Computed values

[PBEsol] Mn₂RuPtAs₂ (Pmn2₁): volumetric mass density = 10.62 g/cc, average nearest-neighbor distance = 2.430 angstrom, unit-cell parameter a = 3.796 angstrom, lattice constant b = 6.196 angstrom, c-axis length = 7.391 angstrom, average As-site bond length (9 nearest neighbors) = 2.569 angstrom
[PBE] WTeMoO₉ (P3m1), +4.5% shear strain between [0001] and [1-100] (remark: doubtful): direction-averaged hole mass mh (harmonic mean) = 1.709 m0
[PBE] HfSeTe, two-dimensional (2D) nanosheet, +4.8% biaxial strain in its plane (remark: doubtful): CBM depth below vacuum = 4.62 eV
[LAK] tetragonal GeO₂: computed band-gap energy = 2.37 eV; vs experiment: band gap = 4.6 eV (rutile, single crystal, spectroscopic ellipsometry)
[PBE] Cd₆SeTe₅ (P3̄m1): E_f = -0.31 eV/atom
[PBEsol] LaTl₂ (P6₃/mmc): V/N = 28.5 Å³/atom
[revPBE+D3] ordered Mg₀.₅Zn₀.₅O (R3m), -1.2% biaxial strain in the (0001) plane: computed direct band gap = 1.870 eV; vs experiment: Mg0.5Zn0.5O (alloy, P63mc): band gap = 4.5 eV (film)
[PBEsol+D3(BJ)] InAlPAs (R3m), +3% biaxial strain in the (0001) plane: V/N = 24.4 Å³/atom
[r²SCAN+D4] gray antimony (Sb) (remark: doubtful): E − E(Pm3̄m) = -64.50 meV/atom
[PBEsol] Ta₃CN₂ (C2/m), -1% uniaxial strain along [100]: V/N = 10.7 Å³/atom
[AM05] rocksalt GeSe: V/N = 21.6 Å³/atom; vs experiment: GeSe (Pnma): volume = 22.57 Å³/atom (diffraction)
[HSE06@PBE] GeSi₂N₄ (R3m), -1.2% uniaxial strain along [1-100]: computed direct band gap = 3.801 eV
[PET-OMAD-S (machine-learned potential)] Hf₂Zr₂Ti₃N₇ (R3m), +1.5% biaxial strain in the (0001) plane: V/N = 10.8 Å³/atom
[optB88-vdW] PbSnCO (P3m1): V/N = 20.1 Å³/atom
[PW91] CdSe (Fm3̄m): Fermi velocity averaged over the Fermi surface = 4.116 10⁵ m/s
[PBEsol] ScN (Fm3̄m), on the lattice of TiN: Poisson's ratio (Voigt–Reuss–Hill average) = 0.259, longitudinal sound velocity vl (polycrystalline) = 11.98 km s⁻¹, aggregate shear-wave velocity VS = 6.829 km s⁻¹, Debye temperature derived from elastic moduli = 1074 K; vs experiment: unstrained ScN (Fm-3m): Debye temperature = 721 K